Simulation summary

SnCo3P4O16 (space group Pm)
functional: PBE+U
atomic volume: 12 A^3/atom

wurtzite zinc sulphide
functional: DFT (PBE)
atomic volume: 20 A^3/atom
expt.: volume = 19.81 Å³/atom (diffraction)